At the HSE06@PBE level, LaLuO3 (No. 156) ((0001)-plane biaxial strain: +2%) shows a computed lowest direct bandgap of 6.192 eV. As measured, LaLuO3 (Pnma) has an optical gap of 5.6 eV (at an unstated temperature, on a single crystal).

At the GGA-PBE level, ordered Cd0.5Zn0.5S (No. 156) shows a ρ_calc of 4.364 g/cm³, a nearest-neighbor distance averaged over all atoms of 2.411 Å, an a of 4.006 Å, a length of lattice vector c of 6.624 Å and a ⟨dNN⟩ (Zn site, 4-fold coordination) of 2.404 Å.

At the GGA-PBEsol level, PdSnZr (No. 216) ((111)-plane biaxial strain: +1.5%) shows an E(ε) − E(0) of 6.808 meV per atom and a mean in-plane stress σ∥ (positive = tensile) of 3.475 GPa.

At the GGA-PBE level, CrMo2N3 (No. 187) (remark: doubtful: it includes the strain energy of another functional's geometry) shows a formation energy from the elements of -0.4 eV/atom.